Q: What does DFT-PBEsol give for the sodium lithium chromium fluoride NaLiCr2F8 (space group Immm) (+2.4% biaxial strain in the (100) plane)?
A: The largest local magnetic moment (spin contribution) is 2.329 μB, the elastic strain energy is 3.902 meV/atom and the average in-plane stress (tensile positive) is 2.084 GPa.

Task: estimate the DFT (LDA) result for an atomically thin sheet of CrPSe4.
Answer: largest local magnetic moment (spin contribution) 3.138 μB

Task: estimate the LAK result for the titanium copper oxide TiCu3O4 (space group P2/m) (at 4.5 GPa).
Answer: largest local magnetic moment (spin contribution) 0.655 μB

Task: estimate the DFT-r2SCAN result for the potassium sodium cobalt oxide KNa2Co2O4 (space group Fdd2).
Answer: largest local magnetic moment (spin contribution) 2.810 μB

Q: What does DFT-r2SCAN give for the manganese chromium oxide Mn4CrO8 (space group C2/m)?
A: The largest local magnetic moment (spin contribution) is 4.510 μB.

Task: estimate the PBE+U result for the gadolinium nickel germanide GdNiGe (space group Pnma).
Answer: largest local magnetic moment (spin contribution) 6.910 μB

Q: What does PBE+U give for the potassium palladium manganese oxide K3PdMnO4 (space group Cmcm)?
A: The largest local magnetic moment (spin contribution) is 3.780 μB.

Q: What does DFT (LDA) give for the molybdenum vanadium selenide MoVSe4 (space group P-6m2)?
A: The largest local magnetic moment (spin contribution) is 0.681 μB.

Task: estimate the PBE0@PBE result for K2ReI6 (potassium hexaiodorhenate) (space group Fm-3m).
Answer: largest local magnetic moment (spin contribution) 2.175 μB

Task: estimate the DFT-r2SCAN result for the vanadium tungsten selenide VWSe5 (space group Pmn21) (at 2.5 GPa).
Answer: largest local magnetic moment (spin contribution) 1.080 μB

Task: estimate the DFT-r2SCAN result for the barium lanthanum manganese oxide BaLa2MnO5 (space group I4/mcm).
Answer: largest local magnetic moment (spin contribution) 4.300 μB

Q: What does DFT-r2SCAN give for Ba3Cr2SnO9 (space group P63mc)?
A: The largest local magnetic moment (spin contribution) is 2.680 μB.

Task: estimate the DFT-PBE result for FePbGeTaO6 (space group F-43m).
Answer: largest local magnetic moment (spin contribution) 4.003 μB

Q: What does DFT-r2SCAN give for Fe2Cs2As2O9 (space group P-1)?
A: The largest local magnetic moment (spin contribution) is 3.960 μB.

Measurements on unstrained RbFeCl3 (P63/mmc) find an ordered moment of 2 μB (for Fe, 1.6 K, neutron powder diffraction).
Q: What does HSEsol give for the rubidium iron chloride RbFeCl3 (space group P63/mmc) (+2% biaxial strain in the (0001) plane)?
A: The largest local magnetic moment (spin contribution) is 3.638 μB.

Task: estimate the DFT-r2SCAN result for Tl14Fe2O9 (space group P3).
Answer: largest local magnetic moment (spin contribution) 3.950 μB

In experiments on unstrained Mn3O4 (hausmannite, I41/amd), the ordered moment is 3.25 μB (for Mn, 4.7 K, octahedral B' site).
Task: estimate the DFT-HSE06 result for Mn3O4 (space group I41/amd) (+2% biaxial strain in the (100) plane, other dimensions held) (remark: not the ground state).
Answer: largest local magnetic moment (spin contribution) 4.045 μB

Task: estimate the DFT (LDA) result for the magnesium nickel chromium oxide MgNiCr4O8 (space group F-43m) (+3.6% biaxial strain in the (111) plane, other dimensions held).
Answer: largest local magnetic moment (spin contribution) 2.742 μB

Q: What does DFT-r2SCAN give for the calcium chromium iron oxide Ca3CrFeO6 (space group R-3c)?
A: The largest local magnetic moment (spin contribution) is 3.970 μB.

Task: estimate the DFT-PBE result for the cadmium manganese oxide Cd2MnO4 (space group Fmmm) (on the lattice of Pb2MnO4).
Answer: largest local magnetic moment (spin contribution) 2.730 μB

Q: What does DFT-PBE give for the magnesium cadmium chromium selenide MgCdCr4Se8 (space group F-43m) (spins ferromagnetic)?
A: The largest local magnetic moment (spin contribution) is 3.175 μB.

Q: What does DFT-r2SCAN give for the sodium thallium chromium fluoride NaTl2CrF6 (space group Fm-3m)?
A: The largest local magnetic moment (spin contribution) is 2.860 μB.

Task: estimate the RPBE+U result for Cu2SrB2O6 (space group I4/mcm) (+3% biaxial strain in the (100) plane) (remark: not the ground state; doubtful).
Answer: largest local magnetic moment (spin contribution) 0.718 μB

Q: What does PBE+U give for the manganese nickel fluoride MnNiF4 (space group Cmmm) (-2.4% uniaxial strain along [100])?
A: The largest local magnetic moment (spin contribution) is 4.684 μB.

Q: What does DFT-PBE give for BaMnPBi (space group I4/mmm)?
A: The largest local magnetic moment (spin contribution) is 4.018 μB.

Q: What does DFT-PBE give for V2TaNbO8 (space group C222) (-1.5% biaxial strain in the (001) plane)?
A: The largest local magnetic moment (spin contribution) is 1.751 μB, the elastic strain energy is 3.602 meV/atom and the average in-plane stress (tensile positive) is -2.682 GPa.

Task: estimate the DFT-PBE result for TaNb2Mn3Co6 intermetallic (space group P63mc).
Answer: largest local magnetic moment (spin contribution) 1.410 μB

Q: What does PW91 give for the yttrium manganese oxide YMn2O4 (space group C2/c) (remark: not the ground state)?
A: The largest local magnetic moment (spin contribution) is 4.561 μB.

Q: What does DFT-PBE give for Mn2Au3Ni3 intermetallic (space group P-4m2)?
A: The largest local magnetic moment (spin contribution) is 3.870 μB.

Q: What does DFT-HSE06 give for an atomically thin sheet of VSe2 (vanadium diselenide)?
A: The largest local magnetic moment (spin contribution) is 1.274 μB.

Q: What does mBJ give for the lanthanum scandium iron oxide La2ScFeO6 (space group R-3)?
A: The largest local magnetic moment (spin contribution) is 4.127 μB.

Q: What does DFT (LDA) give for Mn2ZrTiO6 (space group R3) (+1.5% biaxial strain in the (0001) plane, other dimensions held)?
A: The largest local magnetic moment (spin contribution) is 4.242 μB, the elastic strain energy is 6.265 meV/atom and the average in-plane stress (tensile positive) is 6.544 GPa.